Simulation summary

trigonal CsBa$_2$BiCl$_2$ in P$\bar{3}$m1, trigonal
functional: HSEsol
volume: 40.3 Å³/atom

hexagonal LaAcCl$_6$ in P$\bar{6}$, hexagonal
functional: r2SCAN+rVV10
volume: 27.5 Å³/atom

monoclinic Na$_4$AgTeO$_6$ in C2/m, monoclinic
functional: r²SCAN
largest atomic moment: 0.36 μB
magnetisation: 0.00 T
lead of parallel spins over the best other order: -67 meV per magnetic atom

hexagonal LiPbF$_3$ in P6$_3$, hexagonal
functional: r²SCAN
volume: 12.7 Å³/atom

tetragonal Ag$_2$SnBr$_2$F$_4$ in I4/mmm, tetragonal
functional: HSE06
theoretical least direct gap: 1.33 eV

Li2HfN2 in R-3m
functional: r²SCAN
density: 7.14 g/cm³
energy above competing phases: 365 meV/atom
cohesive energy: 4.81 eV/atom

tetragonal ordered Rb$_{0.5}$K$_{0.5}$CoO$_2$ in I$\bar{4}$, tetragonal
functional: r²SCAN
theoretical least direct gap: 0.22 eV

monoclinic BaV(PO$_4$)$_2$ in C2/m, monoclinic
functional: r2SCAN+U
density: 3.86 g/cm³
energy above competing phases: -43 meV/atom

rhombohedral Ti$_2$MoCo$_9$ in R3m, rhombohedral
functional: r²SCAN
magnetic moment: 0.62 μB/atom

LaAu5Sb2 in R3
functional: r²SCAN
shear modulus: 20 GPa
Young's modulus: 55 GPa

rhombohedral MgTi(BO$_3$)$_2$ in R$\bar{3}$, rhombohedral
functional: r²SCAN
formation energy: -2.92 eV/atom

cubic Ba$_2$PdWO$_6$ in Fm$\bar{3}$m, cubic
functional: r2SCAN+U
theoretical least direct gap: 1.80 eV

FeAuO2 in R-3m
functional: r²SCAN
formation energy: -1.05 eV/atom

Mg(BH4)2 in P-3m1
functional: HSE06
theoretical band gap: 5.97 eV

trigonal K$_3$P$_2$Cl$_9$ in P321, trigonal
functional: PBE
magnetic moment: 0.00 μB/atom

hexagonal CeRe$_3$C$_2$ in P6/mmm, hexagonal
functional: r²SCAN
density: 15.16 g/cm³
energy above competing phases: 344 meV/atom
cohesive energy: 6.86 eV/atom
states at Fermi level: 0.76 per eV per atom

CuAu-ordered CuGaS$_2$
functional: HSE06
theoretical band gap: 1.74 eV
measured: CuGaS2 (chalcopyrite, I-42d): band gap = 2.43 eV (direct)

cubic K$_2$PtBr$_6$
functional: HSE06
theoretical band gap: 1.98 eV

tetragonal La$_2$MoO$_6$ in I$\bar{4}$2m, tetragonal
functional: r2SCAN+rVV10
volume: 16.4 Å³/atom
measured: volume = 14.85 Å³/atom (diffraction)

rhombohedral KTaO$_2$ in R$\bar{3}$m, rhombohedral
functional: r2SCAN+rVV10
magnetic moment: 0.00 μB/atom

tetragonal TiRu$_3$Os$_2$Al$_4$ in P4/mmm, tetragonal
functional: r²SCAN
volume: 13.6 Å³/atom

TlPdF3 in Pm-3m
functional: r²SCAN
density: 7.68 g/cm³
energy above competing phases: -45 meV/atom
cohesive energy: 3.44 eV/atom
measured: density = 7.67 g/cm³ (perovskite, X-ray)

CaCdF4 in I41/amd
functional: r²SCAN
formation energy: -3.37 eV/atom

monoclinic AsSeS in P2$_1$/c, monoclinic
functional: r2SCAN+D4
volume: 25.1 Å³/atom

tetragonal Mn$_3$Fe$_2$O$_2$F$_8$ in P$\bar{4}$2$_1$m, tetragonal
functional: r2SCAN+U
density: 4.20 g/cm³
energy above competing phases: 32 meV/atom

quadruple perovskite CaCu$_3$Fe$_4$O$_{12}$ in Im$\bar{3}$, cubic
functional: r²SCAN
density: 5.66 g/cm³
energy above competing phases: -11 meV/atom
cohesive energy: 4.78 eV/atom
states at Fermi level: 0.14 per eV per atom

tetragonal CsIn$_5$Te$_8$ in I$\bar{4}$, tetragonal
functional: r²SCAN
density: 4.30 g/cm³
energy above competing phases: 45 meV/atom
cohesive energy: 2.75 eV/atom

NpPd2Si2 in I4/mmm
functional: PBE
magnetic moment: 0.00 μB/atom

monoclinic KEuSiS$_4$ in P2$_1$, monoclinic
functional: PBE
largest atomic moment: 6.38 μB
magnetisation: 0.38 T
size of the spin polarisation at Fermi level: 100 %
lead of parallel spins over the best other order: 2 meV per magnetic atom

cubic NiCr$_2$O$_4$ in Fd$\bar{3}$m, cubic
functional: PBE
volume: 10.3 Å³/atom
measured: volume = 10.24 Å³/atom (302 K, diffraction)

orthorhombic LiPO$_3$ in Pbcm, orthorhombic
functional: HSE06
theoretical band gap: 7.87 eV

Mg2ZnF6 in P42/mnm
functional: r²SCAN
magnetic moment: 0.00 μB/atom